{"compound": "ZnTe", "space_group": "F-43m", "system": "(110) surface, 4.4 Å film", "method": "GGA-PBE", "ionization potential [eV]": 5.4, "experimental value": "ionisation energy 5.76 eV ((110) face)"}
{"compound": "Sn4S4TeSe3", "system": "sheet", "method": "GGA-PBEsol", "remark": "doubtful", "ionization potential [eV]": 5.5}
{"compound": "Zn2PI", "system": "neutral Zn vacancy (3-fold site) in a sheet, 36-atom cell", "method": "HSE", "remark": "doubtful", "ionization potential [eV]": 4.6}
{"compound": "(010)-oriented AlB₃N₂P₂ surface", "space_group": "Cm", "system": "4.6 Å thick film", "method": "PBE+D3", "ionization potential [eV]": 5.5}